DFT results

crystal  space group  method  result  expt.
PbAl2ZrO6  R32  r²SCAN  calculated band gap 2.43 eV  -
Sr2WO5  Pnma  HSE06@PBE  calculated lowest direct band-gap energy E_dir 4.567 eV  Sr2WO5 (Pna21): band gap 4.0 eV (powder, UV-vis diffuse reflectance)